Simulation summary

When Re3V3Pt2 (space group P-6m2) (in the Re3Mn3Pt2 lattice) is calculated with DFT-PBE, the density of states within about 0.2 eV of the Fermi energy is 1.094 states/eV per atom.

When a sheet of Fe2AsCl is calculated with DFT-PBEsol, the density of states within about 0.2 eV of the Fermi energy is 0.469 states/eV per atom, the spin polarization P close to the Fermi level is 38.68 % and the maximum local spin moment is 2.318 μB.

We ran DFT-PBEsol on PtIrSi (space group F-43m) (in the PtNiSi lattice) and found that its density of states within about 0.2 eV of the Fermi energy is 0.688 states/eV per atom and its mean Fermi speed is 3.848 10⁵ m/s.

When L1₁-ordered PtCu ((0001) plane strained biaxially by +1%) is calculated with SCAN (remark: doubtful), the density of states within about 0.2 eV of the Fermi energy is 0.407 states/eV per atom.

We ran DFT-r2SCAN on Nb2WMo2 (space group R-3m) ((0001) plane strained biaxially by -1%) and found that its density of states within about 0.2 eV of the Fermi energy is 0.499 states/eV per atom and its direction-averaged in-plane stress σip (positive for tension) is -2.896 GPa.

We ran PW91 on TiTaSiGe (space group Pmmm) and found that its density of states within about 0.2 eV of the Fermi energy is 0.480 states/eV per atom.

We ran DFT-PBE on rhombohedral bismuth ferrite (space group R3c) (uniaxial [0001] strain of +0.8%) (remark: not the ground state) and found that its density of states within about 0.2 eV of the Fermi energy is 0.600 states/eV per atom, its spin polarization P close to the Fermi level is -55.14 % and its maximum local spin moment is 3.122 μB. In the lab, unstrained BiFeO3 (rhombohedrally distorted perovskite, R3c) shows an ordered moment of 4.11 μB (single crystal, for Fe).

We ran DFT-r2SCAN on FeNiB2 (space group Pmc21) (+2.25% shear strain between [001] and [010]) (remark: doubtful) and found that its density of states within about 0.2 eV of the Fermi energy is 0.161 states/eV per atom.

When Pb5C4Ge (space group R3m) is calculated with r2SCAN+rVV10, the density of states within about 0.2 eV of the Fermi energy is 0.179 states/eV per atom.

When B82 Ni2In is calculated with optB88-vdW (remark: doubtful), the density of states within about 0.2 eV of the Fermi energy is 0.641 states/eV per atom.

We ran rev-vdW-DF2 on GeCdSeTe (space group P-6m2) (in the GeZnSeTe lattice) and found that its density of states within about 0.2 eV of the Fermi energy is 0.571 states/eV per atom.

We ran TPSS on TiMoN2 (space group P-3m1) (uniaxial [1-100] strain of +3%) and found that its density of states within about 0.2 eV of the Fermi energy is 0.316 states/eV per atom and its mean Fermi speed is 3.349 10⁵ m/s.

When AuPb2Sn2 (space group Aea2) is calculated with DFT (LDA), the density of states within about 0.2 eV of the Fermi energy is 0.497 states/eV per atom.

We ran PBE+D3(BJ) on CdI2-type platinum diselenide ((0001)-plane biaxial strain: -4.5%, cell clamped out of plane) and found that its density of states within about 0.2 eV of the Fermi energy is 0.273 states/eV per atom, its ΔE vs. the undeformed cell is 69.86 meV per atom and its direction-averaged in-plane stress σip (positive for tension) is -13.67 GPa.

We ran DFT-r2SCAN on SiSn (space group R-3m) and found that its density of states within about 0.2 eV of the Fermi energy is 0.186 states/eV per atom.

We ran DFT (LDA) on CoNiGeSi (space group P21) (-1% biaxial strain in the (010) plane) and found that its density of states within about 0.2 eV of the Fermi energy is 0.478 states/eV per atom.